compound, space group, system, functional, remark, result, experimental value
PtSnTe3S, P3m1, -0.5% uniaxial strain along [11-20], r²SCAN+rVV10, -, volume per atom 26.3 Å3/atom, -
orthorhombic tantalum disilicide (TaSi₂), "Cmcm, No. 63", -, PBEsol, -, volume per atom 14.7 Å3/atom, TaSi2 (P6422): volume 14.47 Å³/atom (diffraction)
cubic AgCu, "Pm3̄m, No. 221", -, r2SCAN, -, DOS near EF (about ±0.2 eV) 0.280 states/eV per atom; mean Fermi velocity ⟨vF⟩ 13.02 10⁵ m/s; direction-averaged Drude plasma frequency 9.242 eV; direction-averaged ρλ 7.458 10⁻¹⁶ Ω m², -
trigonal Hg₄Zn₂S₃Se₃, "P3m1, No. 156", -, PBEsol, without LO-TO splitting, highest-frequency Γ mode without LO–TO splitting 313 1/cm, -
trigonal Sc₂InAlN₄, "P3m1, No. 156", under an applied pressure of 8 GPa, r2SCAN, -, lattice parameter a 3.603 angstrom; lattice parameter c 8.851 angstrom; crystal density 4.803 g/cm³; average nearest-neighbour interatomic distance 2.055 angstrom; shortest In–X distance (X in the first shell) 2.080 angstrom; first-shell In bond distance (max.) 2.413 angstrom, -
tetragonal SrIrCoSi₂, "I4̄m2, No. 119", -, LAK, -, enthalpy of formation -0.61 eV per atom, -
rhombohedral lanthanum cobaltate, -, -, HSE06, -, volume per atom 10.9 Å3/atom, LaCoO3 (Pm-3m): volume 11.15 Å³/atom (diffraction)
hexagonal Ti₆InSn, "P6̄m2, No. 187", -, MACE-MPA-0 (machine-learned potential), -, isotropic shear modulus μ (Hill approximation) 16.71 GPa; Young's modulus (Voigt–Reuss–Hill average) 47.81 GPa; C11 141.9 GPa; C12 135.3 GPa; C13 70.48 GPa; C33 203.9 GPa, -